{"compound": "CsAuSnSe3", "space_group": "C2/m", "method": "r2SCAN+rVV10", "volume [Å³/atom]": 33.2}
{"compound": "HfPd4In3", "space_group": "I4/mmm", "method": "r2SCAN", "volume [Å³/atom]": 17.5}
{"compound": "breathing pyrochlore LiInCr4S8", "method": "r2SCAN+U", "volume [Å³/atom]": 19.0}
{"compound": "AgSeCN", "space_group": "R3m", "method": "r2SCAN", "volume [Å³/atom]": 25.6}
{"compound": "Ca2VO3", "space_group": "C2/m", "method": "HSE06", "volume [Å³/atom]": 12.3}
{"compound": "GeSi15", "space_group": "P1", "method": "HSE06", "volume [Å³/atom]": 20.3}
{"compound": "SrEuAs2", "space_group": "P-62m", "method": "r2SCAN+rVV10", "volume [Å³/atom]": 29.3}
{"compound": "Ag2SiTe3", "space_group": "Imm2", "method": "r2SCAN+rVV10", "volume [Å³/atom]": 29.9}
{"compound": "Ga2Te3", "space_group": "Cc", "method": "r2SCAN+rVV10", "volume [Å³/atom]": 31.4}
{"compound": "InAlS3", "space_group": "P6_1", "method": "r2SCAN+rVV10", "volume [Å³/atom]": 23.2}
{"compound": "Zr2Cu2In", "space_group": "P4/mbm", "system": "no spin", "method": "r2SCAN", "volume [Å³/atom]": 18.0}
{"compound": "Na2Au3Bi5", "space_group": "Cmc2_1", "method": "r2SCAN+rVV10", "volume [Å³/atom]": 26.2}
{"compound": "OsSbTe", "space_group": "P2_1/c", "method": "HSE06", "volume [Å³/atom]": 22.0}
{"compound": "Hf4Zr3N8", "space_group": "C2/m", "method": "r2SCAN", "volume [Å³/atom]": 12.4}
{"compound": "IrZnIn", "space_group": "Pmmm", "method": "r2SCAN", "volume [Å³/atom]": 19.0}
{"compound": "K2TlGdI6", "space_group": "P2_1/c", "method": "r2SCAN", "volume [Å³/atom]": 44.7}
{"compound": "Zn2GaO2N", "space_group": "Cmc2_1", "method": "r2SCAN+rVV10", "volume [Å³/atom]": 11.6}
{"compound": "Cs2AlHF4", "space_group": "Pnma", "method": "r2SCAN", "volume [Å³/atom]": 17.6}
{"compound": "CuHg2Te3", "space_group": "Imm2", "method": "r2SCAN", "volume [Å³/atom]": 31.3}
{"compound": "BaAu2SiSe4", "space_group": "C2221", "method": "r2SCAN+rVV10", "volume [Å³/atom]": 26.6}
{"compound": "K3NbTe4", "space_group": "I-43m", "method": "r2SCAN+rVV10", "volume [Å³/atom]": 37.8}
{"compound": "CsCrO3Cl", "space_group": "P21/c", "method": "r2SCAN+rVV10", "volume [Å³/atom]": 21.6}
{"compound": "LiCa2Cu2", "space_group": "Cmmm", "method": "r2SCAN+rVV10", "volume [Å³/atom]": 23.6}
{"compound": "barite-type BaMnO4", "method": "r2SCANh", "volume [Å³/atom]": 15.2, "measured": "volume = 15.10 Å³/atom (diffraction)"}